First-principles data

DFT-HSE06 gives CuCNSe (P63mc) a theoretical band gap of 3.07 eV.
OFR2 predicts that Ir7Ru (P-6m2) has a theoretical band gap of 0.00 eV.
DFT-HSE06 predicts that BiFeB2O6 (R-3) (remark: not the ground state) has a theoretical band gap of 2.96 eV.
Experimentally, Mg3NSb (Pm-3m) has a smallest direct gap of 1.3 eV (film, 295 K, optical absorption onset). DD-r²SCANH predicts that Mg3NSb (Pm-3m) (at 5 GPa) has a theoretical band gap of 1.66 eV.
GW (G0W0@HSE06) gives BaPdO3 (P63mc) (under uniaxial strain of +2.4% in the [11-20] direction) a theoretical band gap of 3.91 eV.
optB86b-vdW predicts that HgBe4S2Te3 (R3m) has a theoretical band gap of 0.00 eV.
In the lab, MgSiO3 (enstatite, Pbca) shows a band gap of 8.8 eV (300 K, normal-incidence specular reflectance). DFT (LDA) predicts that MgSiO3 (P21/m) has a theoretical band gap of 4.91 eV.
PBEsol+DMFT predicts that Mn2RhB2 (Cmmm) (+4.5% shear strain between [010] and [001]) has a theoretical band gap of 0.00 eV.
HSE06+D3(BJ) predicts that SbO2F (Cc) has a theoretical band gap of 3.46 eV.
DFT-HSE06 gives Pd4Ni (I4/mmm) a theoretical band gap of 0.00 eV.
revM11 predicts that Na2MgC2O6 (R-3m) has a theoretical band gap of 11.04 eV.
M06-SX predicts that Sr2STe (R-3m) has a theoretical band gap of 2.38 eV.
DFT-PBEsol predicts that BaIr2Ru (R3m) (at the lattice parameters of BaIr2Ni) has a theoretical band gap of 0.00 eV.
HSEsol gives YTiIr2Al (I-4m2) a theoretical band gap of 0.00 eV.
optB86b-vdW gives AuAg2Zn (I-4m2) a theoretical band gap of 0.00 eV.
DFT-HSE06 gives SrZrN2 (P4/nmm) a theoretical band gap of 2.32 eV.